When B1 InN is calculated with PW91 (remark: doubtful), the D(E) averaged from about 0.4 eV below to about 0.4 eV above EF is 0.038 states/eV per atom.

When a neutral Se-on-Te antisite in HfSeTe in P3m1 (27-atom cell, from the pure elements) is calculated with rev-vdW-DF2, the defect formation enthalpy ΔHf is -0.76 eV.

We ran PBE0@PBE on the indium gallium aluminum nitride InGa4AlN6 in P3 and found that its computed band gap is 3.63 eV.

We ran PBE on the titanium chromium iron sulfide TiCrFe2S4 in P2/m and found that its crystallographic density Dx is 4.838 g cm⁻³, its nearest-neighbor distance averaged over all atoms is 2.421 Å, its average distance between Ti and its 6 nearest neighbours is 2.463 Å and its average distance between Cr and its 6 nearest neighbours is 2.424 Å.

We ran LDA on Fe3Ni2Au3 intermetallic in P2/m and found that its average volume per atom is 12.9 Å3/atom.

When the (110) β-Y2Si2O7 surface in C2/m (16.1 Å film) is calculated with PBE, the VBM depth below vacuum is 6.34 eV.

When In2Ga4AlAuSb8 in Cm is calculated with PET-MAD-S 1.6 (machine-learned potential), the average volume per atom is 30.5 Å3/atom.

We ran r²SCAN+D3(BJ) on a two-dimensional crystal of Sb2S3 in R-3m (1 layer) and found that its reciprocal of the direction-averaged inverse hole effective mass is 0.796 mₑ.

When the (11-20) AlB2-type CrB2 surface (7.4 Å film) is calculated with PBE, the magnetic moment per atom is 0.13 Bohr magnetons per atom.

We ran MEAM (force field) on the (11-20) surface of TiAl intermetallic in P-6m2 (4.3 Å film) and found that its surface energy per unit area is 1.75 J/m².

When In at the W position in niobium tungsten sulfide NbWS4 in P-3m1 (16.7% In) is calculated with PBE+D3(BJ), the unit-cell edge length a is 3.270 Å, the c-axis length is 23.89 Å, the avg. dopant–NN distance (6 neighbors) is 2.623 Å and the atomic volume change ΔΩ/Ω0 is 2.414 %.

When the (11-20) surface of In2AlNP2 in P3m1 (3.8 Å film) is calculated with RPBE, the VBM depth below vacuum is 5.47 eV.

We ran optB86b-vdW on a neutral vacant W site in ordered W0.5Mo0.5OS in P-6m2 (24-atom cell, from the pure elements) (remark: doubtful: it includes the strain energy of another functional's geometry) and found that its defect formation enthalpy ΔHf is 5.61 eV.

When Ta2MoCo intermetallic in Fm-3m is calculated with PBE, the D(E) averaged from about 0.2 eV below to about 0.2 eV above EF is 0.688 states/eV per atom, the average Fermi velocity is 3.485 10⁵ m/s, the spin polarization ratio near the Fermi energy is 47.92 %, the maximum atom-resolved spin moment is 0.991 μ_B, the G_VRH is 92.52 GPa and the VRH Young's modulus is 243.2 GPa.

When a neutral O vacancy (site 2 of 4) in Al2SiO5 in Pnnm (32-atom cell, from the pure elements) is calculated with r²SCAN+D3(BJ) (remark: doubtful: it includes the strain energy of another functional's geometry), the defect formation enthalpy ΔHf is 6.33 eV.

When a neutral Nb vacancy in Nb2GaC MAX phase in P63/mmc (32-atom cell) is calculated with PBE, the mean outward NN displacement Δr around the defect is -0.004 Å and the maximum host-atom displacement Δr_max is 0.103 Å.

We ran LDA on ordered Mg0.5Zn0.5SnO3 in R3 and found that its average volume per atom is 11.2 Å3/atom.

We ran PW91 on Hf4CN3 in Pm-3m and found that its D(E) averaged from about 0.4 eV below to about 0.4 eV above EF is 0.250 states/eV per atom.

When a neutral Zr-on-Ta antisite defect (site 2 of 2) in zirconium tantalum carbide ZrTa4C5 in R-3m (40-atom cell) is calculated with PBEsol, the D(E) averaged from about 0.4 eV below to about 0.4 eV above EF is 0.289 states/eV per atom.

We ran PBEsol on the (001) rutile CrO2 surface (7.2 Å film) (remark: doubtful: the average over energy may be far from the value at the Fermi level itself, and can even change the other way) and found that its spin polarization ratio near the Fermi energy is 83.12 %.

In the lab, bulk WP (Pnma) shows a band gap of 0 eV (a metal, no gap). When the (100) orthorhombic WP surface (5.8 Å film) is calculated with PBE, the computed band gap is 0.00 eV.

We ran rVV10 on SnGe2Si3C6 in P-62m and found that its reciprocal of the direction-averaged inverse hole effective mass is 0.547 mₑ and its highest Γ-point phonon frequency of the simulation cell is 1004 cm-1.

When the (10-10) surface of Pt2CuAl6 intermetallic in P-3m1 (3.6 Å film) is calculated with PBE, the nearest-neighbor distance averaged over all atoms is 2.448 Å, the separation of the film's two opposite outermost atomic planes is 2.332 Å and the smallest interatomic separation is 2.428 Å.

We ran RPBE on the (110) ordered CdS0.5Se0.5 surface in P4/mmm (10.9 Å film) and found that its electron affinity is 4.72 eV.

When a sheet of Ga2TeSe in Cm (4 layers) is calculated with LDA (remark: doubtful), the VBM depth below vacuum is 5.08 eV.

We ran r²SCAN on a neutral vacant Ni site (site 1 of 3) in Fe3CoNi8 intermetallic in Cmmm (24-atom cell, from the pure elements) (remark: doubtful: it includes the strain energy of another functional's geometry) and found that its defect formation enthalpy ΔHf is 2.07 eV.

When Zr3Ge3N8 in C2 is calculated with PBE, the computed largest eigenvalue gap in the neighborhood of the Fermi level is 1.675 eV and the computed electronic gap between occupied and empty levels is 1.675 eV.

When the hafnium zirconium nitride HfZrN in Cmmm is calculated with PBEsol, the D(E) averaged from about 0.4 eV below to about 0.4 eV above EF is 0.474 states/eV per atom.

We ran PBEsol on the (10-10) surface of potassium tin arsenide KSnAs in P6_3mc (10.7 Å film) and found that its vacuum work function is 3.10 eV.

We ran PBEsol on the zirconium nitride ZrN in P6_3/mmc and found that its D(E) averaged from about 0.2 eV below to about 0.2 eV above EF is 0.261 states/eV per atom.

We ran r²SCAN on a neutral Ir-on-La antisite defect in lanthanum iridium silicide LaIrSi3 in I4mm (25-atom cell) and found that its mean outward NN displacement Δr around the defect is -0.025 Å and its maximum host-atom displacement Δr_max is 0.155 Å.

We ran LDA on a neutral vacant C site in Ti2CN in R-3m (28-atom cell) and found that its D(E) averaged from about 0.4 eV below to about 0.4 eV above EF is 0.326 states/eV per atom.